Calculated properties

With OFR2, we obtain for Ni4ZnAl3 in P4/mmm a density of electronic states g(E) within roughly 0.2 eV on either side of the Fermi level of 0.484 states/eV per atom.
Calculations on RuTe5 in Cmmm (at 1.5 GPa) with r2SCAN+rVV10 yield a density of electronic states g(E) within roughly 0.2 eV on either side of the Fermi level of 0.587 states/eV per atom.
With DFT-PBEsol, we obtain for SrYPt2 in Amm2 (on the lattice of CaYPt2) a density of electronic states g(E) within roughly 0.2 eV on either side of the Fermi level of 0.485 states/eV per atom, an average electron speed at the Fermi level of 4.955 10⁵ m/s, an orientationally averaged unscreened plasma frequency of 4.191 eV and a product of resistivity and electron mean free path, averaged over directions of 16.84 10⁻¹⁶ Ω m².
With DFT (LDA), we obtain for WC-type NbN in P-6m2 a density of electronic states g(E) within roughly 0.2 eV on either side of the Fermi level of 0.131 states/eV per atom, an orientationally averaged unscreened plasma frequency of 1.746 eV, a free-carrier plasma energy in the ab plane of 1.840 eV, a product of resistivity and electron mean free path, averaged over directions of 53.08 10⁻¹⁶ Ω m², a ρ0λ within the basal plane of 48.50 10⁻¹⁶ Ω m² and a ρ0 × λ (∥ c) of 65.46 10⁻¹⁶ Ω m². As measured, NbN (Fm-3m) has a plasma energy of 9.15 eV (film, Drude-Lorentz fit to a published dielectric function).
Calculations on Er3InO in Pm-3m with DFT-r2SCAN yield a density of electronic states g(E) within roughly 0.2 eV on either side of the Fermi level of 1.431 states/eV per atom, a spin polarization near EF of -71.40 % and a maximum spin magnetic moment on a single atom of 2.611 Bohr magnetons.
With BEEF-vdW, we obtain for TaPt in Cmcm (+3% biaxial strain in the (010) plane, other dimensions held) a density of electronic states g(E) within roughly 0.2 eV on either side of the Fermi level of 0.995 states/eV per atom, an average electron speed at the Fermi level of 3.016 10⁵ m/s, an energy difference ΔE with respect to the unstrained lattice of 42.54 meV per atom and a half-trace of the in-plane stress tensor (compression negative) of 12.46 GPa.
Calculations on NiAu3 in P4/mmm with HSEsol yield a density of electronic states g(E) within roughly 0.2 eV on either side of the Fermi level of 0.321 states/eV per atom.
With DFT-PBEsol, we obtain for Zr2Mo in C2/m a density of electronic states g(E) within roughly 0.2 eV on either side of the Fermi level of 1.315 states/eV per atom, an average electron speed at the Fermi level of 3.446 10⁵ m/s, an orientationally averaged unscreened plasma frequency of 5.364 eV and a product of resistivity and electron mean free path, averaged over directions of 7.450 10⁻¹⁶ Ω m².
Calculations on GeV2C2Sn in P3m1 with r2SCAN+SOC yield a density of electronic states g(E) within roughly 0.2 eV on either side of the Fermi level of 0.718 states/eV per atom, a maximum spin magnetic moment on a single atom of 2.113 Bohr magnetons and a magnitude of the largest atomic orbital magnetic moment of 0.043 Bohr magnetons.
With DFT (LDA), we obtain for Ti3VCN3 in Pmm2 a density of electronic states g(E) within roughly 0.2 eV on either side of the Fermi level of 0.438 states/eV per atom.
Calculations on Ti2NbV2Fe in C2/m (-3% biaxial strain in the (100) plane) with optB86b-vdW (remark: doubtful: the average over energy may be far from the value at the Fermi level itself, and can even change the other way) yield a density of electronic states g(E) within roughly 0.2 eV on either side of the Fermi level of 0.906 states/eV per atom.
With DFT (LDA), we obtain for Pt3Se4Te2 in P3m1 (+1.6% uniaxial strain along [11-20]) a density of electronic states g(E) within roughly 0.2 eV on either side of the Fermi level of 0.343 states/eV per atom.
Calculations on Nb7Pt in I4/mmm (on the lattice of V7Pt) with PBEsol+SOC yield a density of electronic states g(E) within roughly 0.2 eV on either side of the Fermi level of 0.660 states/eV per atom.
With DFT-HSE06, we obtain for Sc4PAs3 in Cmmm (-1.5% uniaxial strain along [010]) a density of electronic states g(E) within roughly 0.2 eV on either side of the Fermi level of 0.081 states/eV per atom, an energy difference ΔE with respect to the unstrained lattice of 2.958 meV per atom and a σ_uniaxial (tensile > 0) of -3.240 GPa.
With LAK, we obtain for Ca2HfZrAs4 in P2/m (on the lattice of Ca2HfZrP4) a density of electronic states g(E) within roughly 0.2 eV on either side of the Fermi level of 0.106 states/eV per atom.
Calculations on TaV3N4 in Cmm2 with DFT-HSE06 yield a density of electronic states g(E) within roughly 0.2 eV on either side of the Fermi level of 0.045 states/eV per atom.
Calculations on Fe2NiPd in Cmmm (on the lattice of Fe2PtPd) with BLYP yield a density of electronic states g(E) within roughly 0.2 eV on either side of the Fermi level of 0.904 states/eV per atom, an average electron speed at the Fermi level of 3.465 10⁵ m/s, a spin polarization near EF of -66.89 % and a maximum spin magnetic moment on a single atom of 2.947 Bohr magnetons.
With DFT (LDA), we obtain for MgY3C in Pm-3m a density of electronic states g(E) within roughly 0.2 eV on either side of the Fermi level of 1.357 states/eV per atom.
Calculations on InGa4AsBi4 in R3m with DFT-r2SCAN yield a density of electronic states g(E) within roughly 0.2 eV on either side of the Fermi level of 0.103 states/eV per atom.
Calculations on LaZrPt2Ge2 in P-3m1 with rev-vdW-DF2 yield a density of electronic states g(E) within roughly 0.2 eV on either side of the Fermi level of 0.518 states/eV per atom.
With LAK, we obtain for HfRu4Pt in F-43m (on the lattice of HfCo4Pt) a density of electronic states g(E) within roughly 0.2 eV on either side of the Fermi level of 1.113 states/eV per atom.
Calculations on Ti2RhAl3 in P3m1 with rSCAN yield a density of electronic states g(E) within roughly 0.2 eV on either side of the Fermi level of 0.538 states/eV per atom.
With DFT-r2SCAN, we obtain for NiAs-type IrSn (at 6 GPa) a density of electronic states g(E) within roughly 0.2 eV on either side of the Fermi level of 0.346 states/eV per atom and an average electron speed at the Fermi level of 8.713 10⁵ m/s.
Calculations on LaMn2GeSi in I4mm with DFT-PBEsol yield a density of electronic states g(E) within roughly 0.2 eV on either side of the Fermi level of 0.632 states/eV per atom, a spin polarization near EF of -9.92 % and a maximum spin magnetic moment on a single atom of 1.806 Bohr magnetons.
Calculations on VIrGa in I4mm with HSE03 yield a density of electronic states g(E) within roughly 0.2 eV on either side of the Fermi level of 0.554 states/eV per atom and an average electron speed at the Fermi level of 4.120 10⁵ m/s.
Calculations on W2Pt3 in I4/mmm with DFT-HSE06 yield a density of electronic states g(E) within roughly 0.2 eV on either side of the Fermi level of 0.577 states/eV per atom.
With optB88-vdW, we obtain for Sr2AgAu4Sb3 in P-4m2 (on the lattice of Ba2AgAu4Sb3) a density of electronic states g(E) within roughly 0.2 eV on either side of the Fermi level of 0.290 states/eV per atom.
Calculations on Ta2W2Mo in I4mm with DFT-HSE06 yield a density of electronic states g(E) within roughly 0.2 eV on either side of the Fermi level of 0.462 states/eV per atom.
Calculations on Ba2TaSnO6 in P4/mmm (at 8 GPa) with DFT-r2SCAN yield a density of electronic states g(E) within roughly 0.2 eV on either side of the Fermi level of 0.263 states/eV per atom.
With DFT-r2SCAN, we obtain for AgCoP in F-43m a density of electronic states g(E) within roughly 0.2 eV on either side of the Fermi level of 0.459 states/eV per atom, an average electron speed at the Fermi level of 6.062 10⁵ m/s, a spin polarization near EF of -6.32 % and a maximum spin magnetic moment on a single atom of 1.660 Bohr magnetons.
Calculations on HfTi2Ag3 in P4/mmm (on the lattice of HfTi2Zn3) with DFT-r2SCAN yield a density of electronic states g(E) within roughly 0.2 eV on either side of the Fermi level of 0.600 states/eV per atom, a spin polarization near EF of 0.03 % and a maximum spin magnetic moment on a single atom of 0.864 Bohr magnetons.
Calculations on L11 PtPd with DFT-HSE06 yield a density of electronic states g(E) within roughly 0.2 eV on either side of the Fermi level of 1.179 states/eV per atom and an average electron speed at the Fermi level of 4.721 10⁵ m/s.